[DFT-PBEsol] cubic copper vanadium selenide (Cu3VSe4) (P-43m, cubic), Cmm2 starting geometry: E_f = -0.46 eV/atom
[DFT-r2SCAN] tetragonal Co2SrBaO6 (P4/mmm, tetragonal), initial symmetry P4/mmm: E_f = -1.93 eV/atom
[DFT-PBEsol] orthorhombic IrCuMo4WTa (Pmm2, orthorhombic), +3% biaxial strain parallel to (010), zero out-of-plane strain (remark: doubtful: the average over energy may be far from the value at the Fermi level itself, and can even change the other way): D(E) averaged from about 0.2 eV below to about 0.2 eV above E_F = 1.192 states/eV per atom
[PBEsol+DMFT] Ni3Sn-type SnMn3: largest paramagnetic-state d-shell local moment at long times = 3.471 μ_B, largest equal-time local magnetic moment of any d shell = 3.631 μ_B
[DFT-r2SCAN] Ag2YGaGeO6 (C2), at 1.5 GPa: atomic volume = 13.9 Å^3/atom
[DFT-r2SCAN] monoclinic yttrium dicarbide (YC2) (C2/c, monoclinic): bulk modulus = 102 GPa
[DFT-PBEsol] monoclinic AlAgSeSO8 (C2/m, monoclinic), C2/m ordered phase, 100% dissimilar pairs: E_f = -1.38 eV/atom
[DFT (LDA)] TiVCrN3 (P3m1): D(E) averaged from about 0.2 eV below to about 0.2 eV above E_F = 0.691 states/eV per atom, spin polarization near the Fermi level = 14.63 %, largest on-site spin moment = 1.660 μ_B
[DFT-PBEsol] hexagonal ZnBaSi (P63/mmc, hexagonal): atomic volume = 25.9 Å^3/atom [expt.: volume 26.90 Å³/atom (diffraction)]
[DFT (LDA)] InSbS3 (P3m1), on the lattice of InSbSe3: electron effective mass = 0.30 mₑ
[LDA (VWN)] trigonal Mg2SrTe3 (P-3m1, trigonal): calculated band-gap energy = 0.99 eV
[DFT-PBEsol] monoclinic In3S4 (C2/m, monoclinic): bulk modulus = 54 GPa